DFT results

compound, space group, case, functional, remark, result, expt.
Zn5Cu4Ni, P4/mmm, "biaxial ε_∥ = +0.8%, (001) plane", DFT (PBE), doubtful, energy relative to the unstrained cell 0.357 meV/atom, -
PbNiCu2S4, I-4, -, DFT (PBEsol), -, lowest optical phonon at the zone centre (negative if imaginary) 68.22 cm⁻¹, -
Al3P2As, P3m1, -, DFT (PBE), -, elastic constant C13 38.81 GPa; elastic constant C33 154.2 GPa; elastic constant C44 39.33 GPa; Poisson's ratio (Hill average) 0.258; Vickers hardness (empirical estimate) 6.730 GPa; longitudinal speed of sound in a polycrystal 7.017 km/s, -
Cd3MgTe4, P3m1, +3% strain applied along the [11-20] axis, DFT (PBE), -, lattice constant a 4.635 Å; lattice constant c 15.10 Å; density 5.048 g/cm³; mean distance to the nearest neighbour 2.841 Å; shortest distance from Cd to its first shell of neighbours 2.850 Å; longest distance from Cd to its first shell of neighbours 2.874 Å, -
NiCoMoSi6, I4mm, "biaxial ε_∥ = -1.5%, (001) plane", DFT (PBE), -, "density of states within about 0.2 eV of the Fermi level 0.318 states/eV per atom; energy relative to the unstrained cell 3.794 meV/atom; mean in-plane stress, positive in tension -2.784 GPa", -
Pt3ZrSi3Ge, Pm, -, DFT (PBEsol), -, lattice constant a 5.657 Å; lattice constant b 3.826 Å; lattice constant c 5.938 Å; density 10.96 g/cm³; mean distance to the nearest neighbour 2.481 Å; β of the conventional cell 100.9 °, -
Pd4GeSi3, Pmc21, -, SevenNet-0 (machine-learned potential), doubtful: it relaxed to a cell whose proportions differ from the given one's by over 8%, shear modulus (Hill average) 27.10 GPa; Young's modulus (Hill average) 76.01 GPa, -
defect chalcopyrite Ga2ZnSe4, I-4, -, PET-OMAD-S (machine-learned potential), -, volume 24 Å³ per atom, -
GaN, P63/mmc, -, PBE0@PBE, -, calculated band gap 3.2 eV, "GaN (2H, P63mc): band gap = 3.39 eV (direct)"
Au3Cu5Sn8, Pm, -, DFT (PBE), doubtful: it includes the strain energy of another functional's geometry, formation energy 0.0 eV per atom, -
SnHf2SiO8, Cmm2, -, DFT (PBE), -, volume 11 Å³ per atom, -
delta-WN, P-6m2, "+3.6% uniaxial strain along [1-100], other dimensions held", DFT (PBE), without LO-TO splitting, highest zone-center phonon frequency 435 cm⁻¹, -
Sn2Co3S2, R-3m, "ε_biax = +1% in the (0001) plane, all other strains zero", DFT (PBEsol), -, net magnetic moment 0.1 μB per atom, "unstrained Sn2Co3S2 (shandite, R-3m): saturation moment per atom = 0.12 μB (single crystal, 5 K, VSM hysteresis loop with fit)"
Ti4CN3, Pm-3m, -, DFT (PBEsol), -, density 5.407 g/cm³; mean distance to the nearest neighbour 2.112 Å; lattice constant a 4.224 Å; mean distance from the Ti site to its 6 nearest neighbours 2.112 Å, -
Ca3FeF8, Cmcm, -, PBE+U, -, volume 15 Å³ per atom, -
NbWS3Se, -, sheet, DFT (PBE), -, lattice constant a 3.306 Å; lattice constant b 5.737 Å; mean distance to the nearest neighbour 2.453 Å; height between the outermost atoms 3.279 Å; shortest distance from Nb to its first shell of neighbours 2.450 Å; longest distance from Nb to its first shell of neighbours 2.594 Å, -
In2Ga3AlN6, P3m1, -, DFT (PBE), -, volume 13 Å³ per atom, -
Zn2MgO3, P3m1, under 4 GPa, DFT (PBE), -, volume 12 Å³ per atom, -
Al2LiNaO4, Pc, -, DFT (PBE), -, formation energy -2.6 eV per atom, -
SnSi5C6, Cm, -0.75% strain applied along the [001] axis, SevenNet-l3i5 (machine-learned potential), -, "energy relative to the unstrained cell 0.771 meV/atom; uniaxial stress, positive in tension -2.929 GPa", -
Ti3Zr2HfN6, C2/m, "ε_biax = -1.5% in the (001) plane, all other strains zero", r2SCAN meta-GGA, -, mean distance to the nearest neighbour 2.174 Å; shortest distance from N to its first shell of neighbours 2.156 Å; longest distance from N to its first shell of neighbours 2.229 Å, -
Pt6FeMn, P4/mmm, -, r2SCAN+rVV10, -, density of states within about 0.2 eV of the Fermi level 0.629 states/eV per atom; spin polarisation near the Fermi level 6.83 %; largest spin moment on one atom 4.083 μB, -
InAlSb2, Cm, -, DFT (PBE), -, density of states within about 0.2 eV of the Fermi level 0.433 states/eV per atom, -
Al2Ca, I4/mmm, -, DFT (PBEsol), -, elastic constant C33 72.74 GPa; elastic constant C44 38.17 GPa, -